Computed values

| formula | space group | case | functional | result | observed |
|---|---|---|---|---|---|
| CsAu | Pnma | - | r²SCAN | density 6.85 g/cm³; energy above competing phases -31 meV/atom; cohesive energy 2.42 eV/atom | CsAu (CsCl type, Pm-3m): density = 7.065 g/cm³ |
| monoclinic Tl2Cd3PoTe3 | P2_1/m, no. 11 | - | r²SCAN+rVV10 | volume 35 Å³/atom | - |
| cubic Rb2MnGeCl6 | Fm-3m, no. 225 | transition: Néel | PBE force theorem | Curie-Weiss temperature by the force theorem -88 K; magnon bandwidth by the force theorem 8 meV | - |
| hexagonal CsRbZrF6 | P6_3mc, no. 186 | - | r²SCAN | magnetic moment 0.0 μB/atom | - |
| orthorhombic YRe2B6 | Immm, no. 71 | - | PBE | volume 10 Å³/atom | - |
| triclinic (AsCl3)(AsOCl3) | P-1, no. 2 | - | PBE+D3 | formation energy -0.8 eV/atom | - |
| spinel dimagnesium silicate | - | - | HSE06 | calculated least direct gap 7.00 eV | Mg2SiO4 (forsterite, Pnma): band gap = 8.8 eV (298 K, approximate value) |
| CaBe2Ge2-type GdIr2Si2 | - | - | r²SCAN | shear modulus 73 GPa; Young's modulus 195 GPa | - |
| monoclinic LaCu2O4 | C2/c, no. 15 | double counting: following, kelvin: 600 | PBEsol+DMFT at 600 K, paramagnetic | paramagnet's gap by DMFT 0.0 eV; paramagnet's largest lasting local moment along one axis by DMFT 0.6 μB; largest instantaneous local moment along one axis by DMFT 0.90 μB | - |
| FeRhF8 | C2/m | - | r²SCAN+U | largest atomic moment 3.77 μB; magnetisation 0.27 T; lead of parallel spins over the best other order -51 meV per magnetic atom | - |
| tetragonal TiRu2Os3Al4 | P4/mmm, no. 123 | - | r²SCAN | magnetic moment 0.0 μB/atom | - |
| Bi2TeSe2 | R3m | pH: 1 | a Pourbaix diagram (r²SCAN+rVV10, with tabulated energies of ions and oxides) | driving force to decompose in water at pH 1 and −0.7 V 0.58 eV per atom; share of its atoms other than O and H that dissolve or leave as gas at pH 1 and −0.7 V 60 %; volume of the solids with oxygen that it turns into at pH 1 and −0.7 V, over its own 0.00 | - |
| hexagonal NaBaAs | P-62m, no. 189 | - | AFQMC on cohesion (against r²SCAN+rVV10) | correction by AFQMC to the cohesive energy -0.23 eV per atom | - |
| monoclinic LiOH·3H2O | Cm, no. 8 | - | r²SCAN+rVV10 | calculated least direct gap 5.51 eV | - |
| CaB2 | P6/mmm | no spin | r²SCAN | volume 12 Å³/atom | - |
| monoclinic K2NaAs7 | Cc, no. 9 | - | r²SCAN | density 3.33 g/cm³; cohesive energy 2.69 eV/atom | - |
| BiAsPoS2 | P21/c | - | r²SCAN | volume 29 Å³/atom | - |
| orthorhombic TcO(SO4) | Pna2_1, no. 33 | - | r²SCAN | density 3.75 g/cm³; energy above competing phases -46 meV/atom; cohesive energy 4.79 eV/atom | - |
| tetragonal Cs2CdMnCl6 | P4/mmm, no. 123 | - | r²SCAN+U | volume 28 Å³/atom | - |
| tetragonal SrCuO2 | - | - | PBE | volume 14 Å³/atom | - |
| K2NiF4-type dicalcium germanate | I4/mmm, no. 139 | - | derived from the RPA on formation and cohesion (on PBEsol's orbitals) | formation energy per O atom by the RPA -4.70 eV | - |
| Pb2ZnTeO6 | R3 | - | HSE06 | formation energy -1.1 eV/atom | - |
| cubic RuPb2H6 | Fm-3m, no. 225 | - | r²SCANh | volume 12 Å³/atom | - |
| Mn2TiTaO6 | R3 | - | r²SCAN | volume 11 Å³/atom | - |
| monoclinic V4Mo3Cr2Sn | Cm, no. 8 | - | PBE | shear modulus 80 GPa; Young's modulus 211 GPa | - |
| orthorhombic BaCdS2 | Pnma, no. 62 | - | an optimally tuned hybrid (PBE-based) | tuned share of exact exchange at short range 32.2 %; spread of the Wannier function that it's tuned on 2.61 Å² | - |
| orthorhombic indium oxide bromide | Pmmn, no. 59 | - | vdW-DF3-opt2 | calculated excess of a free layer's least direct gap over its band gap 0.10 eV; depth of a free layer's highest filled level below the vacuum's 7.31 eV; step in the vacuum level across a free layer 0.00 eV; calculated excess of a free layer's band gap over the crystal's 0.37 eV; net moment of a free layer 0 μB per nm² | - |
| orthorhombic CuCdBS3 | C222_1, no. 20 | - | HSEsol | calculated least direct gap 2.83 eV; density 4.62 g/cm³; energy above competing phases 69 meV/atom | - |
| monoclinic Rb2FeI4 | P2_1, no. 4 | - | r²SCAN+rVV10 | volume 42 Å³/atom | - |
| orthorhombic RbS | Pbam, no. 55 | - | r²SCAN+rVV10 | density 3.40 g/cm³; energy above competing phases -34 meV/atom; cohesive energy 3.06 eV/atom | RbS (phase not stated): density = 2.79 g/cm³ |
| rhombohedral Mg2WTe2Cl4 | R3m, no. 160 | - | r²SCAN+rVV10 | density 4.95 g/cm³; energy above competing phases 18 meV/atom; cohesive energy 3.96 eV/atom | - |
| tetragonal Y3ZrRh4 | P4/mmm, no. 123 | - | r²SCAN | density 8.23 g/cm³; energy above competing phases 8 meV/atom; cohesive energy 5.84 eV/atom; states at Fermi level 0.50 per eV per atom | - |